Computed values

Formula & Symmetry & Functional & Result & observed \\
\hline
NbAs₂ & C2/m & r²SCAN & unit-cell parameter a 9.371 Å; cell length b 3.414 Å; c-axis length 7.838 Å; D_calc 7.386 g/cm^3; ⟨d_NN⟩ 2.609 Å; lattice parameter β (conventional cell) 119.5 ° & a = 9.356, c = 7.797 Å (monoclinic C12/m1, powder XRD, on the paper's own axes), density 7.41 g/cm³ (monoclinic) \\
AuCuSn₂ & P-3m1 & GGA-PBE & unit-cell parameter a 4.310 Å; c-axis length 5.335 Å; D_calc 9.635 g/cm^3; ⟨d_NN⟩ 2.719 Å; shortest Sn nearest-neighbour distance 2.770 Å; longest center-to-vertex distance in the Sn coordination polyhedron 2.880 Å & a = 4.26, c = 5.269 Å (single crystal, X-ray diffraction) \\